DFT results

LaNaSe$_{2}$ [#166] | HSE | computed lowest direct bandgap 3.40 eV
Ba2CdAs2 [Ibam] | HSE | computed lowest direct bandgap 1.42 eV
HfSe2S [P21/m] | HSE | computed lowest direct bandgap 1.55 eV | calculated density 6.35 g/cm3 | energy above the convex hull of competing phases 2 meV atom⁻¹
ScSbTe$_{3}$ [#11] | r²SCAN+rVV10 | computed lowest direct bandgap 0.87 eV
Ba2CoO4 [P21/c] | r²SCAN+U | computed lowest direct bandgap 1.81 eV
Sn$_{3}$Ti$_{7}$O$_{20}$ [#65] | HSE | computed lowest direct bandgap 3.30 eV
LaBO3 [Pnma] | HSE | computed lowest direct bandgap 6.77 eV
NaBiSe2 [R-3m] | HSE | computed lowest direct bandgap 1.85 eV | computed E$_{gap}$ with SO coupling 1.08 eV
SiO$_{2}$ (silicon(IV) oxide) [#12] | HSE | computed lowest direct bandgap 7.35 eV; vs experimental value: SiO2 (P42/mnm): optical gap = 8.75 eV (single crystal, 290 K, optical absorption threshold)
CaNb2O4 [Pbcm] | HSE | computed lowest direct bandgap 2.38 eV
Cd$_{2}$K$_{2}$O$_{3}$ [#14] | HSE | computed lowest direct bandgap 1.93 eV | computed E$_{gap}$ with SO coupling 1.93 eV
In$_{2}$GeSe$_{4}$ [#23] | r²SCANh | computed lowest direct bandgap 2.26 eV | computed E$_{gap}$ with SO coupling 1.92 eV | calculated density 4.80 g/cm3 | energy above the convex hull of competing phases 114 meV atom⁻¹
Ti$_{2}$ZrO$_{6}$ [#60] | HSE | computed lowest direct bandgap 4.87 eV | computed E$_{gap}$ with SO coupling 4.85 eV
MoTe$_{2}$O$_{7}$ [#14] | HSE | computed lowest direct bandgap 4.22 eV | computed E$_{gap}$ with SO coupling 4.16 eV | calculated density 4.89 g/cm3 | energy above the convex hull of competing phases -4 meV atom⁻¹
SnBaCl$_{2}$F$_{2}$ [#99] | HSE | computed lowest direct bandgap 4.61 eV | computed E$_{gap}$ with SO coupling 3.94 eV | calculated density 4.65 g/cm3 | energy above the convex hull of competing phases 54 meV atom⁻¹
CrP$_{2}$O$_{7}$ [#4] | HSE | computed lowest direct bandgap 2.19 eV
NaV3O7 [P1] | r²SCANh | computed lowest direct bandgap 1.92 eV | calculated density 3.46 g/cm3 | energy above the convex hull of competing phases 11 meV atom⁻¹
Y$_{2}$CaO$_{4}$ [#63] | HSE | computed lowest direct bandgap 4.85 eV | computed E$_{gap}$ with SO coupling 4.72 eV
NiV$_{2}$O$_{6}$ (nickel(II) metavanadate) [#136] | r²SCAN+U+rVV10 | computed lowest direct bandgap 0.84 eV
MgAg$_{2}$GeTe$_{4}$ [#121] | HSE | computed lowest direct bandgap 0.81 eV
ZrCe$_{2}$O$_{6}$ [#164] | HSE | computed lowest direct bandgap 3.42 eV | computed E$_{gap}$ with SO coupling 3.33 eV
kesterite ZnCu$_{2}$GeTe$_{4}$ | HSE06+D3 | computed lowest direct bandgap 0.96 eV | computed E$_{gap}$ with SO coupling 0.50 eV | calculated density 6.18 g/cm3 | energy above the convex hull of competing phases -5 meV atom⁻¹; vs experimental value: ZnCu2GeTe4 (stannite, I-42m): density = 6.067 g/cm³ (300 K, X-ray)
Ba5SiO4Br6 [C2/c] | HSE | computed lowest direct bandgap 5.79 eV
SnCs$_{2}$P$_{2}$ [#72] | HSE | computed lowest direct bandgap 2.42 eV | computed E$_{gap}$ with SO coupling 2.09 eV